First-principles data

| Compound | Space group | Theory | Result | experimental value |
|---|---|---|---|---|
| ScNbGe | I4/mmm, no. 139 | GGA-PBEsol | average DOS within approximately ±0.2 eV of the Fermi level 1.037 states/eV per atom; elastic stiffness constant C11 147.6 GPa; elastic stiffness constant C12 147.6 GPa; elastic stiffness constant C13 64.88 GPa; elastic stiffness constant C33 241.8 GPa; elastic stiffness constant C44 66.03 GPa | - |
| In6PSb5 | C2 | SevenNet-0+D3(BJ) (machine-learned potential) | ΔHf -0.04 eV per atom | - |
| Ca3PBrCl2 | P4/mmm, no. 123 | HSE | density 2.618 g cm⁻³; mean NN distance 2.848 Å; cell length a 5.810 Å; lattice constant c 5.676 Å; mean interatomic distance between bromine and its 4 nearest neighbouring atoms 2.905 Å; mean interatomic distance between chlorine and its 4 nearest neighbouring atoms 2.872 Å | - |
| AuCu3-type YbIn3 | - | r²SCAN+SOC | V/N 24.3 Å³/atom | volume = 24.60 Å³/atom (diffraction) |